According to DD-RSH-CAM, CS2 (Pnma) (at 0.5 GPa) has a calculated smallest direct gap of 5.632 eV.
At the r2SCAN meta-GGA level, Fe2Pd12ZnHg (I4/mmm) (AFM, alternating (101) planes) shows an electronic density of states near the Fermi level (within about 0.4 eV) of 0.877 states/eV per atom and a highest spin moment of any atom of 3.532 Bohr magnetons.
According to DFT (PBEsol), Hf2FeSi (Pmmn) has a ΔH_f of -0.61 eV per atom.
At the PBEsol+DMFT level, Fe3Ni (P4/mmm) shows a highest long-lived on-site d-electron moment in the paramagnetic (PM) phase of 2.217 Bohr magnetons and a maximum equal-time d-shell moment of 2.571 Bohr magnetons.
At the TASK level, C6H2Cl2N2O (P212121) (on the lattice of C6H2Br2N2O) (remark: doubtful) shows an electron effective mass of 5.75 m₀.
According to DFT (PBEsol), Ca3PSb (Pmmn) has a compression modulus of 44 GPa.
According to PET-MAD-S 1.6 (machine-learned potential), Rb2NaLaF6 (I4/m) has a cell volume per atom of 18.6 Å^3/atom.
At the WC level, La2Mo2C3 (C2/m) shows an electronic density of states near the Fermi level (within about 0.2 eV) of 0.403 states/eV per atom.
At the AM05 level, CsRbLiSb (P21/m) shows a calculated smallest direct gap of 0.988 eV.
According to PBEsol+DMFT, FeS2I (C2/m) has a highest long-lived on-site d-electron moment in the paramagnetic (PM) phase of 0.564 Bohr magnetons, a maximum equal-time d-shell moment of 1.651 Bohr magnetons and a quasiparticle mass enhancement of 1.546.
At the DFT-LDA level, CdPbHg4Se2Te4 (C2) (remark: doubtful: it includes the strain energy of another functional's geometry) shows a ΔH_f of -0.11 eV per atom.
According to r2SCAN meta-GGA, Cu4InGaAl2S8 (Amm2) (uniaxial strain ∥ [100]: -1%) has a lattice parameter a of 7.463 Å, a length of lattice vector b of 7.530 Å, a c-axis lattice parameter of 10.80 Å, a calculated density of 4.099 g/cm^3, an average nearest-neighbour interatomic distance of 2.287 Å and a minimum distance from In to its nearest neighbors of 2.459 Å.
According to r2SCAN meta-GGA, Mg2Hg2SSe3 (R3m) has a ΔH_f of -0.86 eV per atom.
According to r2SCAN+rVV10, Mo4TiSSe9 (P3m1) has an electronic density of states near the Fermi level (within about 0.4 eV) of 0.498 states/eV per atom, a shear modulus (VRH average) of 29.52 GPa, a Hill-averaged Young's modulus of 72.32 GPa, a C11 of 146.7 GPa, a C12 of 9.92 GPa and a C13 of 24.97 GPa.
At the r2SCAN meta-GGA level, B1 CdSe (shear strain of +1.8% between the [110] and [001] directions) shows an average nearest-neighbour interatomic distance of 2.845 Å, a minimum distance from Cd to its nearest neighbors of 2.845 Å and a distance from Cd to its farthest first-shell neighbor of 2.846 Å.
According to optB88-vdW, PdTe (F-43m) has a cell volume per atom of 28.6 Å^3/atom. When PdTe (P63/mmc) is measured, the volume is 21.17 Å³/atom (diffraction).